Calculated properties

Crystal; Space group; System; Functional; Remark; Result; lab value
TlGaCl5F; P1; -; GGA-PBEsol; -; "transverse speed of sound in a polycrystal 1.868 km/s; elastic Debye temperature 220.6 K"; -
Au3VS2Te2; Cmm2, no. 35; -; r²SCAN; -; volume 27 Å³ per atom; -
Ta-W-Nb compound Ta2W4Nb; R-3m, no. 166; -; PET-OMat-S (machine-learned potential); -; bulk modulus 243 GPa; -
CaF2 (calcium difluoride); Fm-3m, no. 225; -; CAM-B3LYP; -; calculated smallest direct gap 12.90 eV; smallest direct gap = 12.1 eV (far-UV reflectance)
CsCaAs (cesium calcium arsenide); P4/nmm, no. 129; -; optB88-vdW; -; formation energy -1.0 eV per atom; -
Mg2Sc6C (magnesium scandium carbide); Fm-3m, no. 225; on the lattice of Mg2Sc6O; HISS; -; density of states within about 0.2 eV of the Fermi level 0.395 states/eV per atom; -
Ta2O5 (ditantalum pentoxide); Cmmm, no. 65; -; WC; -; calculated smallest direct gap 2.783 eV; Ta2O5 (Amm2): band gap = 4.0 eV (powder, diffuse reflectance)
KLiTe (potassium lithium telluride); P4/nmm, no. 129; -; PBEsol on HSE06 bands with spin–orbit coupling; doubtful; "electron mobility at 300 K (mean over directions) 104.1 cm²/(V s); electron mobility at 300 K (in the basal plane) 104.8 cm²/(V s); electron mobility at 300 K (along c) 102.7 cm²/(V s)"; -
Sn2SSe3; Pm; -; r²SCAN+D3(BJ); -; volume 25 Å³ per atom; -
Li2CdGeSe4; I-42m, no. 121; -; r²SCAN; -; hole mass (harmonic mean over directions) 0.735 m_e; -
KTaAs2 (potassium tantalum arsenide); I-42d, no. 122; +1.6% biaxial strain in the (001) plane, other dimensions held; r²SCAN; -; lowest optical phonon at the zone centre (negative if imaginary) 25.43 cm⁻¹; -
VNO; P21/c, no. 14; -; r²SCAN; -; volume 9 Å³ per atom; -